Crystal	Space group	Case	Method	Remark	ω_max(Γ) [cm^-1]	lab value
V-Re-Fe compound VReFe4	F-43m, cubic	-	PBEsol	without LO-TO splitting	393	-
Co-Au-Cu-Bi compound CoAuCuBi3	P-3m1, trigonal	-	MACE-MPA-0 (machine-learned potential)	without LO-TO splitting	168	-
CuPt-ordered Ga2PAs	R3m	at 1 GPa	PBEsol	without LO-TO splitting	356	-
rubidium copper germanide RbCuGe2	P42/mmc, tetragonal	-	PBEsol	doubtful: it relaxed to a cell whose proportions differ from the given one's by over 8%; without LO-TO splitting	422	-
wurtzite cadmium oxide	-	-	PET-OMat-S (machine-learned potential)	without LO-TO splitting	427	CdO (rocksalt, Fm-3m): highest zone-centre phonon 262 cm⁻¹ (infrared measurements)
Pu-Ru compound PuRu	Pm-3m, cubic	+0.8% uniaxial strain along [110]	PBEsol	doubtful; without LO-TO splitting	124	-
ordered Mg0.8Zn0.2Se	R3m, rhombohedral	-	PET-OMAD-S (machine-learned potential)	without LO-TO splitting	323	-
C8H6O4	P-1, triclinic	at 1 GPa	HSE06+D3(BJ)	without LO-TO splitting	3282	-